trigonal tellurium, (10-10) plane strained biaxially by +1.5%, remaining dimensions unchanged by SevenNet-0+D3(BJ) (machine-learned potential) (remark: doubtful; without LO-TO splitting) → highest phonon wavenumber at q = 0 (without LO–TO splitting) 105 cm-1; vs measured: unstrained Te (crystalline tellurium, P3121): highest zone-centre phonon = 142 cm⁻¹ (Raman scattering)
YMn2Ge2C (P4/mmm) by DFT (PBEsol) → magnetic moment 0.20 Bohr magnetons per atom